First-principles data

α-Si3N4 (P31c) / HSE06@PBE / computed energy band gap: 6.10 eV [experimental value: optical gap 5.6 eV (powder, diffuse reflectance edge)]
Ge2Sb2S5, sheet / DFT-PBEsol / average in-plane Young's modulus of the sheet: 140.6 N/m
ordered In0.5Ga1.5O3 (R3), +3% (0001) biaxial strain / HSE06@PBE / computed energy band gap: 3.50 eV [experimental value: In0.5Ga1.5O3 (alloy, monoclinic beta-Ga2O3 type (dominant), C2/m): band gap 4.55 eV (film)]
C14 Laves phase NbFe2 (P6_3/mmc), spin-polarized, FM / DFT-PBE / formation energy per atom: -0.15 eV atom⁻¹ [experimental value: NbFe2 (P63/mmc): formation enthalpy -11.1 kcal/mol (298 K)]
KH2OCl (Cmcm) / DFT-HSE06 / computed minimum direct energy gap: 6.600 eV
LiCo2Sn (Fm-3m) / MACE-MPA-0 (machine-learned potential) / lowest zone-center optical phonon frequency (negative if imaginary): 168.1 1/cm
TaRu3 (Pm-3m) / DFT-PBE / single-crystal elastic constant C44: 175.6 GPa / ν (Hill average): 0.300 / longitudinal sound speed in the polycrystalline material: 5.839 km s⁻¹ / polycrystalline transverse sound velocity: 3.120 km s⁻¹ / elastic Debye temperature θ_D: 422.3 K
MoTe2, ultrathin sheet, biaxial strain ε_∥ = +1% / Stillinger-Weber (force field) (remark: without LO-TO splitting) / maximum zone-center phonon frequency (no LO-TO splitting): 332 1/cm